Calculated properties

cubic PbS2 (Pa-3) | DFT-PBEsol | volume: 26.8 Å³/atom
orthorhombic ordered Hf0.75Ti0.25TaSi (Amm2) | BEEF-vdW | volume: 16.9 Å³/atom
monoclinic F6FeY (C2/m) | rVV10 | volume: 13.6 Å³/atom
BaCu2AgIn (I4mm) | DFT-PBEsol | volume: 22.3 Å³/atom
Sn2GeSi (I-42d) | DFT-HSE06 | volume: 27.9 Å³/atom
MgTa2Se2S2 (Pnnm) | DFT-r2SCAN | volume: 19.3 Å³/atom
monoclinic ordered Sn0.6Ge0.4SSe (Cm) | rVV10 | volume: 24.1 Å³/atom
rhombohedral AuK5P2 (R-3m) | PET-OMat-S (machine-learned potential) | volume: 31.0 Å³/atom; vs experimental value: AuK5P2 (P63/mmc): volume = 32.18 Å³/atom (diffraction)